Simulation summary

[PBEsol] Cu₃PS₄ [Pm], -0.8% biaxial strain in the (001) plane: density of states within about 0.2 eV of the Fermi level = 0.368 states/eV per atom, energy relative to the unstrained cell = 1.453 meV/atom
[PBEsol] zircon (ZrSiO₄): lowest optical phonon at the zone centre (negative if imaginary) = 127.3 cm⁻¹, mean electronic relative permittivity = 4.186, long-wavelength refractive index (mean over directions) = 2.046, birefringence (extraordinary less ordinary index) = 0.054; vs expt.: electronic permittivity 3.84 (zircon, above 10^12 Hz), refractive index 1.93 (zircon, at 589 nm, single value listed), size of the birefringence 0.059 (zircon, at 589 nm)
[r2SCAN] alpha-Li₃N, +2% biaxial strain in the (0001) plane, other dimensions held: lowest optical phonon at the zone centre (negative if imaginary) = 69.27 cm⁻¹, mean electronic relative permittivity = 5.129, long-wavelength refractive index (mean over directions) = 2.265; vs expt.: unstrained Li3N (P6/mmm): refractive index 2.12 (at 589 nm)
[PBE0] CdS [Fm-3m], on the lattice of CaS: theoretical band gap = 1.5 eV; vs expt.: unstrained CdS (phase not stated): band gap 2.3 eV (Pt-loaded photocatalyst)
[SCAN] Hf2PtNiSi4 [Pm] (remark: doubtful: it includes the strain energy of another functional's geometry): formation energy = -0.6 eV per atom
[PBE+D3(BJ)] demicheleite-(Br) (BiSBr), +2.25% uniaxial strain along [010]: theoretical band gap = 1.8 eV; vs expt.: unstrained BiSBr (Pnma): band gap 1.95 eV (experimental value quoted from Springer Materials)
[PET-MAD-S 1.6 (machine-learned potential)] ordered PdSn₀.₇₅Si₀.₂₅ [R3]: lowest optical phonon at the zone centre (negative if imaginary) = 53.48 cm⁻¹
[PBEsol] FeCu₂SSe₂ [P3m1]: density of states within about 0.4 eV of the Fermi level = 0.504 states/eV per atom, spin polarisation near the Fermi level = -12.79 %, largest spin moment on one atom = 2.572 μB
[PBEsol] AlBN2 [P3m1], -1% biaxial strain in the (0001) plane: theoretical smallest direct gap = 4.684 eV
[WC] FeAs [Fm-3m] (remark: not the ground state; doubtful: it includes the strain energy of another functional's geometry): formation energy = 0.2 eV per atom; vs expt.: FeAs (westerveldite, Pnma): formation enthalpy -43.51 kJ/mol (298.15 K)
[rev-vdW-DF2] InSbSeTe₂ [Imm2]: theoretical band gap = 0.0 eV
[PBE] In₂SrS₄ [Cccm], +1.5% shear strain between [010] and [100]: hole mass (harmonic mean over directions) = 1.004 m_e, energy relative to the unstrained cell = 0.310 meV/atom, shear stress = 0.246 GPa